First-principles data

compound & space group & system & functional & remark & valence band maximum below the vacuum level [eV] & lab value \\
\hline
open-framework Si (Si24) & - & (001) surface plane, film thickness: 19.0 Å, termination: H & PBE & - & 4.4 & - \\
CsScF4 & I-4m2 & (100) surface, 12.2 Å film & PBEsol & - & 7.8 & - \\
HfO$_4$Ti & - & slab cut parallel to the (100) plane, ~12 Å thick, indexed on the ordered crystal's axes & PBEsol & - & 7.2 & - \\
Cu2InScO4 & P-3m1 & (11-20) surface, 8.1 Å film & PBEsol & - & 4.4 & - \\
Re$_2$S$_3$Se$_3$W & - & two-dimensional (2D) nanosheet & LDA & doubtful & 4.7 & - \\
alpha-Ga2O3 & R-3c & (10-11) surface, 4.1 Å film & PBE & - & 7.0 & - \\
TlSe-type InSe$_2$Tl & - & (101) surface plane, thickness t = 7.8 Å & LDA & - & 5.0 & - \\
In$_2$PSb & R3m & (11-20) surface plane, thickness t = 8.8 Å & PBEsol & - & 4.9 & - \\
Br$_3$CaCs & P6$_3$/mmc & (10-10) surface plane, thickness t = 13.4 Å & PBEsol & - & 6.1 & - \\
AsIn$_2$N & Pmn2$_1$ & (100) surface plane, thickness t = 7.8 Å & HSE06 & - & 5.6 & - \\
rock-salt SeSn & Fm-3m & (001) surface plane, thickness t = 6.0 Å & SCAN & - & 4.3 & SeSn (orthorhombic (GeS-type, Pnma)): ionisation energy 4.92 eV ((100) face, XPS secondary cut-off) \\
ferruccite (BF$_4$Na) & - & (001) surface plane, thickness t = 6.9 Å & HSE06@PBE & - & 11.1 & - \\
MoSe$_4$W & Pmma & two-dimensional (2D) nanosheet, 2-layer & HSE06@PBE & - & 5.2 & - \\
CdMg$_2$O$_3$ & I4/mmm & (110) surface plane, thickness t = 6.7 Å & PBE & - & 4.6 & - \\
Ag2AlGaAs2I2 & C2 & (100) surface, 9.2 Å film & r²SCAN & - & 5.0 & - \\
GeO$_4$Si & Cmmm & (010) surface plane, thickness t = 9.2 Å & PBEsol & - & 7.6 & - \\
NbO$_5$V & Cm & (010) surface plane, thickness t = 3.7 Å & PBE & - & 6.9 & - \\
ZrGeO4 & - & (001) film, about 11 Å thick, with Se for the outermost O & PBEsol & - & 4.9 & - \\
GaGeTe & - & neutral tellurium vacancy in a sheet, 24-atom host supercell & PBE & doubtful & 4.6 & - \\
Te$_2$W & - & two-dimensional (2D) nanosheet & r²SCAN & - & 4.8 & - \\
MoS$_2$Se$_2$W & Pm & two-dimensional (2D) nanosheet, 2-layer & PBE+D3(BJ) & doubtful & 5.8 & - \\
orthorhombic OPb & - & two-dimensional (2D) nanosheet, 2-layer & r2SCAN+rVV10 & - & 5.0 & - \\
GaInS$_2$ & P-3m1 & two-dimensional (2D) nanosheet, 3-layer & PBE+D3(BJ) & doubtful & 5.8 & - \\
GeS$_8$Sn$_3$ & P2/m & two-dimensional (2D) nanosheet, 2-layer & PBE+D3(BJ) & - & 6.6 & - \\